brucite MgH₂O₂, +0.5% uniaxial strain along [11-20]; PBE+rVV10L; energy relative to the unstrained cell 0.040 meV/atom; uniaxial stress, positive in tension 0.733 GPa
AlBN2 (space group P-4m2); GW (G₀W₀@PBE); calculated band gap 4.52 eV
NbWC (space group R3m, No. 160), on the lattice of WMoC; DFT (PBE); calculated band gap 0.00 eV
AlB2-type LuB₂ (space group P6/mmm, No. 191); PET-OMAD-S (machine-learned potential); elastic constant C44 148.6 GPa; Poisson's ratio (Hill average) 0.197; longitudinal speed of sound in a polycrystal 5.997 km/s; transverse speed of sound in a polycrystal 3.683 km/s; elastic Debye temperature 545.5 K
2H-Si; SCC-DFTB (tight binding); hole mass (harmonic mean over directions) 0.209 m_e; vs expt.: Si (Fd-3m): hole mass 0.52 m_e
ω-Ti; PET-OMAD-S (machine-learned potential); elastic Debye temperature 426.7 K; vs expt.: Ti (α, A3, P63/mmc): Debye temperature 415 K
Cu₆RhPt (space group P-6m2, No. 187); MACE-MPA-0 (machine-learned potential); bulk modulus 153 GPa
rock-salt RbF (space group Fm-3m, No. 225), at 2 GPa; HSE06@PBE; calculated band gap 8.06 eV; vs expt.: RbF (NaCl structure, Fm-3m) at ambient pressure: band gap 10.3 eV
WSi (space group P-6m2, No. 187); PET-OMAD-S (machine-learned potential); volume 14.6 Å³ per atom
ordered In₀.₅Sc₀.₅N (space group P3m1, No. 156); DFT-LDA (remark: doubtful); hole mass (harmonic mean over directions) 0.645 m_e
ordered Mo₀.₅W₀.₅Al₃ (space group P4/mmm, No. 123); r2SCAN meta-GGA (remark: without LO-TO splitting); highest zone-center phonon 392 cm⁻¹
Mg₂HfB₆ (space group R-3m, No. 166); DFT-LDA; density of states within about 0.4 eV of the Fermi level 0.234 states/eV per atom
C15 ZrMo2 (space group Fd-3m); r2SCAN meta-GGA; electron-phonon coupling constant λ 0.293; electrons' mean free path at 300 K 9.800 nm
ordered Hg₀.₅Zn₀.₅Se (space group P3m1, No. 156); DFT (PBEsol); volume 25.6 Å³ per atom
cubic InP (space group F-43m, No. 216); DFT (PBE); volume 26.4 Å³ per atom; vs expt.: volume 25.27 Å³/atom (diffraction)
hR3-CaSi₂, -2.4% uniaxial strain along [11-20]; r2SCAN meta-GGA; volume 22.1 Å³ per atom; vs expt.: unstrained CaSi2 (P-3m1): volume 22.25 Å³/atom (diffraction)
delafossite CuGaO2 (space group R-3m), at 20 GPa; PET-OMAD-S (machine-learned potential); volume 9.8 Å³ per atom; vs expt.: CuGaO2 (R-3m) at ambient pressure: volume 11.32 Å³/atom (diffraction)
In₂Na₂SeS₃ (space group Cm, No. 8); DFT (PBEsol); static dielectric constant 15.5
NiAg (space group P-3m1, No. 164); PET-OMat-S (machine-learned potential); shear modulus (Hill average) 36.55 GPa; Young's modulus (Hill average) 99.90 GPa; elastic constant C11 187.1 GPa; elastic constant C12 115.0 GPa; elastic constant C13 80.85 GPa; elastic constant C33 196.6 GPa
ZnLiP (space group F-43m, No. 216); r2SCAN meta-GGA; volume 15.5 Å³ per atom; vs expt.: volume 16.08 Å³/atom (diffraction)
AlCuCoNb (space group P4mm, No. 99); DFT (PBE); volume 13.5 Å³ per atom
CsCl-type AgSc; DFT (PBEsol); lattice constant a 3.383 Å; density 6.552 g/cm³; mean distance to the nearest neighbour 2.930 Å; mean distance from Ag to its 8 nearest neighbours 2.930 Å; vs expt.: a = 3.412 Å (CsCl type, 298 K)
cristobalite-like BPO₄, +3% biaxial strain in the (100) plane; PBEsol+D3; electron effective mass 1.17 electron masses
ScInAl2N4 (space group R3m); DFT (PBEsol); lattice constant a 3.056 Å; lattice constant c 29.96 Å; density 5.547 g/cm³; mean distance to the nearest neighbour 2.132 Å